Computed values

TaNb2Au6In3 [Cmmm, no. 65] was studied in LDA, where its density of states within about 0.4 eV of the Fermi energy equals 0.466 states/eV per atom.
In2CrN3 [C2/m, no. 12] was studied in PET-OMat-S (machine-learned potential), where its volume per atom equals 11.9 Å³/atom.
NaH2I [P2_1/m, no. 11] was studied in HSE06+D3, where its minimum optical phonon frequency ω_min at the Γ point (imaginary modes negative) equals -90.19 cm⁻¹.
CrSnO2 [P6_3/mmc, no. 194] was studied in GGA-PBEsol (remark: without LO-TO splitting), where its ω_max(Γ) equals 551 cm⁻¹.
Within mBEEF, Cs2SCl6 [Fm-3m, no. 225] is found to have a reciprocal of the direction-averaged inverse hole effective mass of 3.367 m_e.
Within r²SCAN0, BaSr4O5 [C2/m] is found to have a calculated E_g of 5.41 eV.
Within HSE06+D3(BJ), beta-GaSe (at 1 GPa) is found to have a calculated E_g of 1.83 eV. Experiment gives GaSe (P63/mmc) at ambient pressure a band gap of 2.0 eV.
BaSnAs [P21/m] was studied in HISS (remark: doubtful), where its density of states within about 0.2 eV of the Fermi energy equals 0.321 states/eV per atom.
NbCu [P6_3/mmc, no. 194] was studied in PET-MAD-S 1.6 (machine-learned potential) (remark: doubtful: it relaxed to a cell whose proportions differ from the given one's by over 8%), where its isotropic shear modulus μ (Hill approximation) equals 34.82 GPa, its modulus of elasticity (Hill average) equals 96.65 GPa, its c11 equals 205.6 GPa, its c12 equals 180.3 GPa, its c13 equals 98.97 GPa and its c33 equals 168.2 GPa.
LaRu2BGe2 [P4/mmm, no. 123] was studied in PET-OMAD-S (machine-learned potential), where its formation energy per atom equals -0.58 eV per atom.
In6P2As3Sb [Pmm2, no. 25] was studied in PBEsol+D3(BJ) (remark: doubtful: it includes the strain energy of another functional's geometry), where its formation energy per atom equals -0.10 eV per atom.
Ca2Zn2Al [Immm, no. 71] was studied in HSE, where its minimum optical phonon frequency ω_min at the Γ point (imaginary modes negative) equals 100.3 cm⁻¹.
HfTi4Mn [C2/m, no. 12] (-3.6% biaxial (001) strain at constant perpendicular cell length) was studied in MACE-MPA-0 (machine-learned potential), where its strain-induced change in total energy equals 47.36 meV/atom and its average of the two in-plane principal stresses (tension taken as positive) equals -13.68 GPa.
Within revM11, PF5 [P6_3/mmc, no. 194] is found to have a calculated direct gap E_g,dir of 15.62 eV.
Within PET-OMat-S (machine-learned potential), Ca4Zn2NiRu3 [Cm] is found to have an isotropic shear modulus μ (Hill approximation) of 34.33 GPa, a modulus of elasticity (Hill average) of 88.72 GPa, a highest Gamma-point phonon wavenumber of the calculated cell of 258.4 cm⁻¹, a mixing energy relative to Ca2ZnNi2 and Ca2ZnRu2 in the Immm structure of 24.49 meV/atom, a Voigt-Reuss-Hill Poisson ratio ν_VRH of 0.292 and a longitudinal sound velocity v_l (polycrystalline) of 4.709 km/s.
Within BLYP, Bi4O7 [P-1, no. 2] is found to have a calculated E_g of 1.27 eV. When Bi4O7 (P-1) is measured, the band gap is 1.82 eV (powder, UV-vis diffuse reflectance).